Calculated properties

orthorhombic GeS₂ (space group Fdd2, No. 43) was studied in PBE+D3(BJ), where its energy of formation equals -0.41 eV per atom. Measurements on GeS2 (P21/c) find a formation enthalpy of -125 kJ/mol (at 298 K, by fluorine bomb calorimetry).
Within r²SCAN+D4, LiBiS3 (space group R-3c) (remark: doubtful: it includes the strain energy of another functional's geometry) is found to have an energy of formation of -0.27 eV per atom.
Within RPBE, Ag₆Al₅InO₁₂ (silver aluminum indium oxide) (space group P-31m, No. 162) (remark: doubtful: it includes the strain energy of another functional's geometry) is found to have an energy of formation of -1.58 eV per atom.
Within PBE, Pt₂Si (platinum silicide) (space group Pnma, No. 62) (remark: doubtful: it includes the strain energy of another functional's geometry) is found to have an energy of formation of -0.56 eV per atom. As measured, Pt2Si (I4/mmm) has a formation enthalpy of -190 kJ/mol (298.15 K, calorimetry).
Within r2SCAN, CuInTe₂ (copper indium telluride) (space group P3m1, No. 156) is found to have an energy of formation of -0.31 eV per atom. When CuInTe2 (I-42d) is measured, the formation enthalpy is -107.1 kJ/mol, or -0.2775 eV/atom.
Pb₃P₂As₄Cl₄ (space group P3m1, No. 156) was studied in rev-vdW-DF2, where its energy of formation equals -0.17 eV per atom.
In₂GaAlSb₄ (indium gallium aluminum antimonide) (space group P-4m2, No. 115) was studied in LDA, where its energy of formation equals -0.09 eV per atom.
Al₂O₃ (aluminum oxide) (space group R-3, No. 148) was studied in r2SCAN (remark: doubtful: it includes the strain energy of another functional's geometry), where its energy of formation equals -3.29 eV per atom. Experimentally, Al2O3 (corundum, R-3c) has a formation enthalpy of -1675.7 kJ/mol (single crystal, 298.15 K, combustion calorimetry).
rhombohedral BiFeO₃ was studied in PBE (remark: not the ground state), where its energy of formation equals -1.17 eV per atom.
Sc₂GaAlO₆ (scandium gallium aluminum oxide) (space group Cm, No. 8) was studied in PBEsol, where its energy of formation equals -2.99 eV per atom.
PbSiAs₂ (space group R3m, No. 160) was studied in LDA, where its energy of formation equals 0.12 eV per atom.
TiTaN₂ (titanium tantalum nitride) (space group P4/mmm, No. 123) was studied in SevenNet-l3i5 (machine-learned potential), where its energy of formation equals -1.37 eV per atom.
intermetallic Ru₄CuAl₅ (space group P-6m2, No. 187) was studied in MACE-MPA-0 (machine-learned potential), where its energy of formation equals -0.41 eV per atom.
Within r2SCAN, AgHgSbS₃ (space group Cc, No. 9) is found to have an energy of formation of -0.24 eV per atom.
Within PBE, Ti6CoAs4 (space group C2/m) is found to have an energy of formation of -0.85 eV per atom.
Within PBE, intermetallic Ta₃W₄ (space group R3, No. 146) is found to have an energy of formation of -0.06 eV per atom.